Fe4Pt5Zn in P4/mmm
functional: r2SCAN meta-GGA
net magnetic moment μ: 1.45 μB per atom

Mn3Rh4Si in I4/mmm, #139
functional: r2SCAN meta-GGA
net magnetic moment μ: 1.67 μB per atom

MoNi12Cu3 in P4/mmm, #123
functional: r2SCAN meta-GGA
net magnetic moment μ: 0.00 μB per atom

BaSr2IrO5 in Immm, #71
functional: r2SCAN meta-GGA
net magnetic moment μ: 0.00 μB per atom

Co2O(AsO4) in Pnnm, #58
functional: r2SCAN+U
net magnetic moment μ: 0.00 μB per atom

ScFe4Ga8 in I4/mmm, #139
functional: r2SCAN meta-GGA
net magnetic moment μ: 0.63 μB per atom

MoO(OH) in P21/m, #11
functional: r2SCAN+U+rVV10
net magnetic moment μ: 0.00 μB per atom

CsReCl6 in C2/c, #15
functional: r2SCAN+rVV10
net magnetic moment μ: 0.25 μB per atom

Rb2KRuOF5 in I4mm, #107
functional: r2SCAN meta-GGA
net magnetic moment μ: 0.00 μB per atom

Ti2NbCu in P4/mmm, #123
functional: r2SCAN meta-GGA
net magnetic moment μ: 0.00 μB per atom

BaFe(PO4)(OH) in P212121, #19
functional: r2SCAN+U
net magnetic moment μ: 0.00 μB per atom

SrZnMn(PO4)2 in P-1
functional: r2SCAN+U
net magnetic moment μ: 0.00 μB per atom

ScHfFeRh in P4mm, #99
functional: r2SCAN meta-GGA
net magnetic moment μ: 0.00 μB per atom

Mn4TiS8 in R-3m
functional: r2SCAN meta-GGA
net magnetic moment μ: 0.46 μB per atom

double perovskite Ba2YReO6
functional: r2SCAN meta-GGA
net magnetic moment μ: 0.20 μB per atom

Sc3CuAl in Cmcm
functional: r2SCAN meta-GGA
net magnetic moment μ: 0.30 μB per atom

PbTi4S8 in R-3m, #166
functional: r2SCAN meta-GGA
net magnetic moment μ: 0.07 μB per atom

Cs2KAuF6 in Fm-3m
functional: r2SCAN meta-GGA
net magnetic moment μ: 0.00 μB per atom

EuZn2Ge2 in I4/mmm, #139
functional: r2SCAN meta-GGA
net magnetic moment μ: 1.40 μB per atom
experiment: saturation moment per atom 1.32 μB (powder, in a saturating field, 2 K, magnetization at 5.5 T)

Fe2Pd3Pt in Cmcm, #63
functional: r2SCAN meta-GGA
net magnetic moment μ: 1.30 μB per atom

CuP4O11 in P-1
functional: r2SCAN meta-GGA
net magnetic moment μ: 0.06 μB per atom

MnCoCuGa in F-43m, #216
functional: r2SCAN meta-GGA
net magnetic moment μ: 1.34 μB per atom

MnFeAl2 in Pmmm, #47
functional: r2SCAN meta-GGA
net magnetic moment μ: 0.00 μB per atom
experiment: MnFeAl2 (alloy, Pm-3m): saturation moment per atom 0.44 μB (2 K, SQUID)

CrPd12Te3 in P4/mmm
functional: r2SCAN meta-GGA
net magnetic moment μ: 0.00 μB per atom

C2H5FeN2O2S in P21/c, #14
functional: r2SCAN+rVV10
net magnetic moment μ: 0.00 μB per atom

Li4CrAsO6 in C2, #5
functional: r2SCAN+U
net magnetic moment μ: 0.00 μB per atom

Ca3Fe2W2O12 in R3m, #160
functional: r2SCAN+U
net magnetic moment μ: 0.00 μB per atom

Ba7In2P2 in Cmmm, #65
functional: r2SCAN meta-GGA
net magnetic moment μ: 0.25 μB per atom

dhcp Pd in P63/mmc
functional: r2SCAN meta-GGA
net magnetic moment μ: 0.43 μB per atom

Fe6Pd12Cu in R-3, #148
functional: r2SCAN meta-GGA
net magnetic moment μ: 1.22 μB per atom

LiNi2O4 in Imma
functional: r2SCAN+U
net magnetic moment μ: 0.14 μB per atom

Gd3Si6N11 in P4bm
functional: r2SCAN meta-GGA
net magnetic moment μ: 0.35 μB per atom